Simulation summary

| Compound | Symmetry | System | Method | Calculated bandgap [eV] | experiment |
|---|---|---|---|---|---|
| rock-salt ZrN | Fm-3m | - | MS2 | 0.00 | band gap 0 eV (NaCl type, a metal, no gap) |
| MnS₂ | P-3m1 | - | HSE06 | 0.17 | MnS2 (Pa-3): band gap 2.0 eV (approximate value quoted from Zhou et al.) |
| SnAt₂ | - | ultrathin sheet | sX-LDA | 2.06 | - |
| hcp In | - | - | GW (G₀W₀@PBEsol) | 0.00 | In (I4/mmm): band gap 0 eV (a metal, no gap) |
| CdY₃N | P4/mmm | - | HSE06 | 0.00 | - |
| BiCuBa | P6₃/mmc | - | vdW-DF2 | 0.00 | - |
| YLuBiO2 | Cmmm | 1 + 1 superlattice | LDA | 0.00 | - |
| GeS₂ | P2₁/c | - | HSE06+D3 | 3.71 | GeS2 (amorphous): optical gap 3.2 eV (298 K, approximate) |